First-principles data

| Compound | Space group | Case | Method | Result | measured |
|---|---|---|---|---|---|
| NiCu | No. 221 | constrained to the PdCu lattice | OFR2 | N(E) within ~0.2 eV of EF 1.767 states/eV per atom; average Fermi velocity 1.697 10⁵ m/s; spin polarization near EF -59.56 %; max. atomic spin moment ms 0.231 Bohr magnetons | - |
| L10 TaIr | - | - | HSEsol | N(E) within ~0.2 eV of EF 0.593 states/eV per atom; average Fermi velocity 7.674 10⁵ m/s; GH 126.6 GPa; VRH-averaged elastic modulus E 335.4 GPa; second-order elastic constant C11 504.1 GPa; second-order elastic constant C12 207.8 GPa | - |
| ordered Cd₀.₈Zn₀.₂Se | No. 166 | - | r²SCAN | N(E) within ~0.2 eV of EF 0.212 states/eV per atom | - |
| Ba₂SrZn | No. 123 | - | r2SCAN+D3(BJ) | N(E) within ~0.2 eV of EF 1.139 states/eV per atom; average Fermi velocity 3.073 10⁵ m/s | - |
| Fe₃PdC | No. 221 | - | LDA | N(E) within ~0.2 eV of EF 1.145 states/eV per atom; spin polarization near EF -44.59 %; max. atomic spin moment ms 1.991 Bohr magnetons | - |
| Y3N2 | P-3m1 | - | mBEEF | N(E) within ~0.2 eV of EF 0.296 states/eV per atom | - |
| W2Ni | Cmmm | - | r²SCAN | N(E) within ~0.2 eV of EF 0.695 states/eV per atom | - |
| V₂Ir₃Mg | No. 123 | constrained to the V₂Ir₃Al lattice | LAK | N(E) within ~0.2 eV of EF 0.826 states/eV per atom | - |
| Fe₃Ge | No. 225 | +1.2% [111] uniaxial strain | r²SCAN | N(E) within ~0.2 eV of EF 0.798 states/eV per atom; average Fermi velocity 3.508 10⁵ m/s; spin polarization near EF -52.25 %; max. atomic spin moment ms 2.710 Bohr magnetons; strain energy 1.135 meV per atom; uniaxial stress (tension positive) 2.611 GPa | unstrained Fe3Ge (Pm-3m): ordered moment = 2.2 μB (for Fe, by magnetisation measurements) |
| TiPd₅Si₄ | No. 123 | constrained to the TiRu₅Si₄ lattice | r²SCAN | N(E) within ~0.2 eV of EF 0.442 states/eV per atom; spin polarization near EF 5.89 %; max. atomic spin moment ms 0.725 Bohr magnetons | - |
| NbMoPd | No. 129 | - | LDA | N(E) within ~0.2 eV of EF 0.695 states/eV per atom | - |
| Hf3Se4Te2 | P3m1 | - | r2SCAN+D3(BJ) | N(E) within ~0.2 eV of EF 0.127 states/eV per atom | - |
| Si4C3Ge | Pmm2 | - | rev-vdW-DF2 | N(E) within ~0.2 eV of EF 0.101 states/eV per atom | - |
| Hf₄ZnGaN₂ | No. 187 | - | TPSS | N(E) within ~0.2 eV of EF 0.307 states/eV per atom | - |
| SrPbFeBiO₆ | No. 216 | constrained to the SrPbFeNbO₆ lattice | PBEsol | N(E) within ~0.2 eV of EF 0.375 states/eV per atom; spin polarization near EF -84.47 %; max. atomic spin moment ms 2.212 Bohr magnetons | - |
| B20 nickel monosilicide | No. 198 | - | AM05 | N(E) within ~0.2 eV of EF 0.333 states/eV per atom | - |
| WMoRhCu | No. 47 | constrained to the WMoRhPt lattice | HSE06 | N(E) within ~0.2 eV of EF 0.775 states/eV per atom; average Fermi velocity 4.407 10⁵ m/s | - |
| ZrIn2 | Fddd | - | r²SCAN | N(E) within ~0.2 eV of EF 1.005 states/eV per atom; direction-averaged Drude plasma frequency 3.768 eV; product of resistivity and electron mean free path, averaged over directions 14.12 10⁻¹⁶ Ω m² | - |
| Au₃CuAg₂ | No. 12 | +3% axial strain along [010] at fixed cross-section | PBEsol+D3(BJ) | N(E) within ~0.2 eV of EF 0.283 states/eV per atom | - |
| titanium | No. 191 | - | LDA | N(E) within ~0.2 eV of EF 1.020 states/eV per atom; average Fermi velocity 2.409 10⁵ m/s | - |
| Ag₄Cd | No. 71 | - | r²SCAN | N(E) within ~0.2 eV of EF 0.266 states/eV per atom | - |
| YPt₂Pd | No. 123 | - | HSE06 | N(E) within ~0.2 eV of EF 0.361 states/eV per atom; average Fermi velocity 6.445 10⁵ m/s; GH 73.17 GPa; VRH-averaged elastic modulus E 191.3 GPa; second-order elastic constant C11 235.7 GPa; second-order elastic constant C12 135.1 GPa | - |
| LuTiSn | No. 129 | - | N12 | N(E) within ~0.2 eV of EF 1.008 states/eV per atom | - |
| Ti2Se | P4/nmm | - | vdW-DF3-opt1 | N(E) within ~0.2 eV of EF 0.786 states/eV per atom | - |
| LaAg₂Al₃ | No. 191 | - | SCAN | N(E) within ~0.2 eV of EF 0.281 states/eV per atom | - |
| nickel disilicide | No. 58 | - | PBEsol | N(E) within ~0.2 eV of EF 0.289 states/eV per atom | - |
| Au₂Si | No. 36 | - | r²SCAN | N(E) within ~0.2 eV of EF 0.119 states/eV per atom; ΔE relative to Fm-3m 8.46 meV per atom | - |
| MoCo | P4/mmm | +1% biaxial strain in the (001) plane | TPSS | N(E) within ~0.2 eV of EF 0.671 states/eV per atom; average Fermi velocity 5.045 10⁵ m/s; strain energy 3.653 meV per atom; mean in-plane normal stress in the tension-positive convention 4.754 GPa | - |
| VMo4 | R-3m | - | LDA | N(E) within ~0.2 eV of EF 0.549 states/eV per atom | - |
| NbW4Mo | C2/m | at 2 GPa | optB88-vdW | N(E) within ~0.2 eV of EF 0.415 states/eV per atom | - |
| NbPt₂ | No. 71 | +3% axial strain along [010] at fixed cross-section | WC | N(E) within ~0.2 eV of EF 0.560 states/eV per atom; average Fermi velocity 6.110 10⁵ m/s | - |
| Ti₃Zn₂Ga | No. 164 | constrained to the Sc₃Zn₂Ga lattice | PBEsol | N(E) within ~0.2 eV of EF 1.074 states/eV per atom; direction-averaged Drude plasma frequency 2.486 eV; Drude plasma frequency for light polarized in the basal plane 2.470 eV; intraband plasma frequency ωp (E ∥ c) 2.516 eV; product of resistivity and electron mean free path, averaged over directions 16.55 10⁻¹⁶ Ω m²; in-plane ρλ product 16.66 10⁻¹⁶ Ω m² | - |